Computed values

crystal	symmetry	system	method	K<sub>0</sub> [GPa]	experimental value
Hf<sub>8</sub>O<sub>13</sub>	R-3	-	DFT-PBE	155	-
Nb5P6	P63/mcm	-	PET-OMat-S (machine-learned potential)	116	-
AgCuAl2	Imm2	-	PET-OMat-S (machine-learned potential)	98	-
fluorite-type CuAl<sub>2</sub>	Fm-3m	-	DFT-PBE	95	CuAl2 (I4/mcm): bulk modulus 113.4 GPa (4.2 K, ultrasonic pulse-echo)
Al2Co	I4/mmm	-	DFT-PBE	142	-
Pd2MgNiO4	C2/m	-	PET-OMat-S (machine-learned potential)	126	-
ordered GaP<sub>0.5</sub>Sb<sub>0.5</sub>	P-4m2	same cell size and shape as In<sub>2</sub>PSb	DFT-PBE	16	-
HfCdSi<sub>2</sub>O<sub>7</sub>	C2	-	SevenNet-0 (machine-learned potential)	147	-
MgSnSeTe	R3m	-	PET-OMat-S (machine-learned potential)	40	-
2H-Si<sub>0.5</sub>Ge<sub>0.5</sub>	-	-	DFT-PBEsol	82	-
TiWCoAl5	P4/mmm	-	DFT-PBE	139	-
Zn<sub>2</sub>Ti	Fd-3m	-	DFT-PBEsol	121	-
SiC	P3m1	-	Tersoff (force field)	224	SiC (cubic, F-43m): bulk modulus 210 GPa (293 K, polycrystal average from single-crystal data)
TeMoO6	P4/mmm	-	SevenNet-0 (machine-learned potential)	174	-
Cd<sub>6</sub>S<sub>3</sub>SeTe<sub>2</sub>	P3m1	-	Stillinger-Weber (force field)	51	-
WTiN	P3m1	-	SevenNet-0 (machine-learned potential)	284	-
CoMgGeO<sub>4</sub>	Imma	-	MACE-MPA-0 (machine-learned potential)	141	-
barium hexaboride	Pm-3m	-	AM05	149	-
CsCl-type InPd	-	-	SevenNet-0 (machine-learned potential)	117	-
CuMgS2	P-4m2	-	PET-OMat-S (machine-learned potential)	65	-
ordered Ga<sub>0.5</sub>Al<sub>0.5</sub>N	R3m	-	DFT-PBE	183	-
Sc<sub>2</sub>La<sub>3</sub>N<sub>5</sub>	C2/m	-	MACE-MPA-0+D3(BJ) (machine-learned potential)	131	-
Ni<sub>3</sub>Sb	Pm-3m	-	DFT-PBE	166	-
fluorite-type In<sub>2</sub>Pt	-	-	PET-OMAD-S (machine-learned potential)	99	-